Calculated properties

Formula; Symmetry; Functional; Remark; Result; measured
cubic TiBr4; -; revPBE+D3; -; unit-cell parameter a 11.009 Å; a = 11.27 Å (D1_1 (SnI4 type), diffraction)
GdCd4O(BO3)3; Cm; HSE06+D3; -; "unit-cell parameter a 7.878 Å; cell length b 15.607 Å; unit-cell edge length c 3.507 Å; unit cell parameter beta 100.06 deg"; -
InBa2SbSe5; Cmc2_1, orthorhombic; BLYP; -; "unit-cell parameter a 4.426 Å; cell length b 19.916 Å; unit-cell edge length c 13.654 Å"; a = 4.305, b = 18.968, c = 13.034 Å (153 K, X-ray diffraction, on the paper's own axes)
CeSi; Pnma, orthorhombic; vdW-DF2; -; "unit-cell parameter a 8.458 Å; cell length b 4.007 Å; unit-cell edge length c 6.087 Å"; a = 8.3, b = 3.955, c = 5.952 Å (diffraction, on the paper's own axes)
La5Ge3; P6_3/mcm, hexagonal; DFT-r2SCAN; -; "unit-cell parameter a 9.019 Å; unit-cell edge length c 6.975 Å"; a = 8.96, c = 6.8 Å (hexagonal)
PbCl2-type BaI2; -; PBE+D3; -; "unit-cell parameter a 8.812 Å; cell length b 5.273 Å; unit-cell edge length c 10.637 Å"; a = 8.922, b = 5.304, c = 10.695 Å (quoted from Brackett et al., on the paper's own axes)
D022 Ni3V; -; DFT (LDA); -; "unit-cell parameter a 3.444 Å; unit-cell edge length c 7.036 Å"; a = 3.55 Å (TiAl3 type (DO22))
cubic La2O3; Ia-3, cubic; DFT-PBEsol; -; unit-cell parameter a 11.275 Å; a = 11.38 Å (bixbyite type)
FeK2Ge3Se8; P2_1, monoclinic; r2SCAN+D3; D3 may have made this false; "unit-cell parameter a 7.404 Å; cell length b 12.267 Å; unit-cell edge length c 17.565 Å; unit cell parameter beta 97.14 deg"; -
hexagonal P4O10; R3c, rhombohedral; DFT-PBEsol; it relaxed far from the starting structure; "unit-cell parameter a 11.280 Å; unit-cell edge length c 13.814 Å"; a = 10.31, c = 13.3 Å (metastable rhombohedral, hexagonal axes)
MnV2O4; Fd-3m; optB88-vdW; -; unit-cell parameter a 8.455 Å; a = 8.522 Å (cubic spinel, 298 K)
wurtzite-derived BeSiN2; -; optB88-vdW; -; "unit-cell parameter a 4.994 Å; cell length b 5.766 Å; unit-cell edge length c 4.699 Å"; "a = 2.869, c = 4.668 Å (mean value; basic cell, superstructure ignored, on the paper's own axes)"
spinel Rh2CuS4; Fd-3m, cubic; DFT-PBEsol; -; unit-cell parameter a 9.718 Å; a = 9.72 Å (spinel)
Bi4Si3O12; I-43d, cubic; RPBE; -; unit-cell parameter a 10.634 Å; a = 10.3 Å (eulytite, neutron diffraction)
cubic CaF2; -; DFT-PBE; -; unit-cell parameter a 5.510 Å; a = 5.46 Å (cubic)
L12 Rh3Ta; -; r2SCAN+D3; -; unit-cell parameter a 3.848 Å; a = 3.86 Å
alpha-PtTi; -; rev-vdW-DF2; -; "unit-cell parameter a 4.607 Å; cell length b 2.758 Å; unit-cell edge length c 4.849 Å"; a = 4.55 Å (powder, X-ray diffraction, on the paper's own axes)
Rh3Ce; Pm-3m, cubic; DFT-r2SCAN; -; unit-cell parameter a 4.032 Å; a = 4.02 Å (Cu3Au type)
HoB2; P6/mmm; rVV10; -; "unit-cell parameter a 3.287 Å; unit-cell edge length c 3.863 Å"; a = 3.281, c = 3.813 Å (AlB2 type, polycrystal, X-ray diffraction)
Ti3Na2O7; P2_1/m, monoclinic; DFT-PBE; -; "unit-cell parameter a 8.652 Å; cell length b 3.812 Å; unit-cell edge length c 9.237 Å; unit cell parameter beta 101.69 deg"; -
chalcopyrite ZnGeAs2; -; DFT-r2SCAN; -; "unit-cell parameter a 5.672 Å; unit-cell edge length c 11.203 Å"; a = 5.672, c = 11.153 Å (chalcopyrite, 298 K)
MgFe2O4; Imma; r2SCANh; -; "unit-cell parameter a 5.894 Å; cell length b 5.907 Å; unit-cell edge length c 8.326 Å"; -
fluorite-type SrCl2; Fm-3m, cubic; B3LYP; -; unit-cell parameter a 7.091 Å; a = 6.99 Å (CaF2 type)
w-AlN; -; r2SCANh; -; "unit-cell parameter a 3.101 Å; unit-cell edge length c 4.965 Å"; a = 3.111, c = 4.978 Å (wurtzite, 298 K)